Crystal, Space group, System, Theory, Volume per atom [Å3/atom], measured
SrCaHf2O6, Fm-3m, -, SCAN, 13.5, -
ordered W0.25Mo0.75Se0.25Te1.75, "Pm, monoclinic", -, rev-vdW-DF2, 25.1, -
rutile tin dioxide, "P4_2/mnm, tetragonal", -, GGA-PBE, 12.6, volume = 11.97 Å³/atom (diffraction)
CoPbH3, Cmcm, at 4 GPa, r2SCAN+rVV10, 10.2, -
VPt2Si3 (vanadium platinum silicide), "Pmc2_1, orthorhombic", +2% (001) biaxial strain, DFT-LDA, 14.3, -
Sc2Y2AlN5 (scandium yttrium aluminum nitride), "R3m, rhombohedral", -, GGA-PBEsol, 11.8, -
PbZrO3, P4mm, -1.5% biaxial strain in the (001) plane, PET-MAD-S 1.6 (machine-learned potential), 14.4, "unstrained PbZrO3 (Pbam): volume = 14.27 Å³/atom (100 K, diffraction)"
rhombohedral potassium iodate, -, relaxed from R3m, PBE+D3, 18.4, KIO3 (P1): volume = 17.76 Å³/atom (diffraction)
InTe (indium monotelluride), "R3m, rhombohedral", -, DFT-LDA, 33.7, InTe (Fm-3m): volume = 29.22 Å³/atom (diffraction)
C4Si3Ta, "P3m1, trigonal", -, r2SCAN meta-GGA, 11.3, -
KLaHf2O6 (potassium lanthanum hafnium oxide), "P4/mmm, tetragonal", pressure: 6 GPa, GGA-PBEsol, 13.2, -
MgZnO2, Pc, -, rigid-ion Morse (force field), 11.8, -